First-principles data

## SnSi in Pmma, orthorhombic, Pmm2 chemical order, 50% hetero-pairs
GFN1-xTB (tight binding) results
V/N: 26.9 Å³ per atom

## NbCuAg$_2$O$_4$ in P$\bar{6}$m2, hexagonal
MACE-MPA-0 (machine-learned potential) results
V/N: 13.9 Å³ per atom

## zinc-blende AlP in F$\bar{4}$3m, cubic, (110) in-plane biaxial strain of -1.2%
PBE results
V/N: 20.6 Å³ per atom

## CoSi2 in P6/mmm, at 4 GPa
SevenNet-l3i5 (machine-learned potential) results
V/N: 11.3 Å³ per atom
measured: CoSi2 (Fm-3m) at ambient pressure: volume = 12.87 Å³/atom (diffraction)

## GaSc$_6$N$_7$ in Immm, orthorhombic, (100) in-plane biaxial strain of -0.5%
PET-MAD-S 1.6 (machine-learned potential) results
V/N: 10.9 Å³ per atom

## ZnO in P4/nmm
rev-vdW-DF2 results
V/N: 13.8 Å³ per atom
measured: ZnO (P63mc): volume = 11.90 Å³/atom (293 K, diffraction)

## A15 Mo3Ga in Pm-3n, at 4.5 GPa
PET-OMAD-S (machine-learned potential) results
V/N: 14.5 Å³ per atom
measured: Mo3Ga (Pm-3n) at ambient pressure: volume = 15.11 Å³/atom (300 K, diffraction)

## Cu$_5$AuI$_6$ in P3m1, trigonal
SevenNet-0 (machine-learned potential) results
V/N: 28.7 Å³ per atom

## Hf3ZrO8 in Amm2, -2% uniaxial strain along [001]
r2SCAN results
V/N: 10.9 Å³ per atom

## VIrSr$_2$O$_6$ in I4/m, tetragonal, (110) in-plane biaxial strain of +3%
r2SCAN results
V/N: 12.3 Å³ per atom

## ZrSnGe$_2$O$_8$ in Pmm2, orthorhombic
PBEsol results
V/N: 10.7 Å³ per atom

## AlInPSb in Pmm2, orthorhombic, [001] axis strained uniaxially by -1.2%
PET-OMat-S (machine-learned potential) results
V/N: 27.9 Å³ per atom

## Al$_6$Cu$_3$Mn$_2$Re in C2/m, monoclinic, [001] axis strained uniaxially by +1.5%
PET-OMat-S (machine-learned potential) results
V/N: 13.6 Å³ per atom

## Ga$_2$ScYN$_4$ in Cm, monoclinic
r2SCAN results
V/N: 11.6 Å³ per atom

## Ti$_5$NbHf$_2$Si$_8$ in Pmm2, orthorhombic
r2SCAN results
V/N: 15.6 Å³ per atom

## Cu$_3$MnCs$_4$F$_{12}$ in Im$\bar{3}$m, cubic
PBE+U results
V/N: 15.8 Å³ per atom

## PdCo in P$\bar{6}$m2, hexagonal
MACE-MPA-0 (machine-learned potential) results
V/N: 13.4 Å³ per atom

## La6PbSn in P4/mmm
SevenNet-l3i5 (machine-learned potential) results
V/N: 32.4 Å³ per atom

## MoW$_2$HfS$_8$ in P$\bar{6}$m2, hexagonal
PBE+D3(BJ) results
V/N: 18.2 Å³ per atom

## BaCd2CSe in P3m1
PBEsol results
V/N: 23.1 Å³ per atom

## Sc$_2$La$_3$N$_5$ in C2/m, monoclinic
MACE-MPA-0+D3(BJ) (machine-learned potential) results
V/N: 15.2 Å³ per atom

## NbFeBa$_2$O$_6$ in P4/mmm, tetragonal, (110) in-plane biaxial strain of -3%
PBEsol results
remark: not the ground state
V/N: 12.6 Å³ per atom

## HgCdSe$_2$ in P3m1, trigonal
Stillinger-Weber (force field) results
V/N: 27.9 Å³ per atom

## HgSrPBr in Pmm2, orthorhombic, [010] axis strained uniaxially by -2%
revPBE+D3(BJ) results
V/N: 27.9 Å³ per atom

## cubic perovskite CsGeI$_3$
PET-OMat-S (machine-learned potential) results
V/N: 43.5 Å³ per atom
measured: CsGeI3 (R3m): volume = 42.79 Å³/atom (293 K, diffraction)

## NbRu2Ag in Fm-3m
LDA results
V/N: 14.9 Å³ per atom

## rock-salt ScN in Fm$\bar{3}$m, cubic, (001) in-plane biaxial strain of -1.5%
PBE results
V/N: 11.2 Å³ per atom
measured: unstrained ScN (Fm-3m): volume = 10.94 Å³/atom (diffraction)

## Ge$_3$Si$_3$N$_8$ in Pm, monoclinic, under 6 GPa pressure
MACE-MPA-0 (machine-learned potential) results
V/N: 11.3 Å³ per atom

## rock-salt PbTe
vdW-DF-cx results
V/N: 34.4 Å³ per atom
measured: volume = 33.61 Å³/atom (298 K, diffraction)

## MgCaF$_4$ in P4/mmm, tetragonal
PET-MAD-S 1.6 (machine-learned potential) results
V/N: 11.7 Å³ per atom

## Sn$_2$GeSi in C2/m, monoclinic, (100) in-plane biaxial strain of +4.5%
PW91 results
V/N: 30.8 Å³ per atom

## Pd$_2$As in Cmc2$_1$, orthorhombic, (001) in-plane biaxial strain of -0.75%
SevenNet-0 (machine-learned potential) results
V/N: 16.0 Å³ per atom
measured: unstrained Pd2As (Cmc21): volume = 14.98 Å³/atom (diffraction)